DFT results

## Rb2SnP2 (space group Ibam)
r²SCAN+rVV10 results
computed band gap: 1.62 eV

## Ag2CdSiS4 (space group Pc)
hybrid DFT (HSE06) results
computed band gap: 2.57 eV
experimental value: Ag2CdSiS4 (Pmn21): band gap 2.56 eV (powder, diffuse reflectance)

## K2TiSi3O9 (space group #146)
TASK results
computed band gap: 4.42 eV

## Mg2Ge2Sb3P (space group #5)
hybrid DFT (HSE06) results
computed band gap: 1.18 eV

## Ba2BiSbO6 (space group R-3)
r²SCANh results
computed band gap: 2.99 eV

## chromium uranium oxide CrUO4 (space group #60)
hybrid DFT (HSE06) results
computed band gap: 3.27 eV

## MgZn3O4 (space group Pmn21)
DD-r²SCANH with spin-orbit coupling results
computed band gap: 4.37 eV
experimental value: Mg0.25Zn0.75O (alloy, wurtzite, P63mc): band gap 3.8 eV (film, 300 K, optical absorption)

## Ca3SiO5 (space group #186)
hybrid DFT (HSE06) results
computed band gap: 4.37 eV

## zeta-Ta4C3 (space group R-3m), no spin
DFT (r2SCAN) results
computed band gap: 0.00 eV

## magnesium indium gallium sulfide MgInGaS4 (space group #82)
r²SCAN+rVV10 results
computed band gap: 2.76 eV

## BiO(IO3) (space group Pca21)
an optimally tuned hybrid with spin-orbit coupling results
computed band gap: 3.75 eV
experimental value: optical gap 3.2 eV (powder, indirect, hydrothermal 24 h, 30 nm crystallites, diffuse reflectance Tauc plot)

## cubic ZnIn2S4 (space group Fd-3m)
hybrid DFT (HSE06) results
computed band gap: 2.37 eV
experimental value: band gap 2.4 eV (spinel, 80 K, photoluminescence and resonant Raman)